- KEuHfNbO6 [#129]: DFT (PBEsol) formation enthalpy -3.0 eV per atom
- Sn [#148]: MACE-MPA-0 (machine-learned potential) (remark: doubtful: this method may have relaxed the cell to another structure than the given one) average volume per atom 33 Å3/atom [observed: Sn (I41/amd): volume = 27.05 Å³/atom (diffraction)]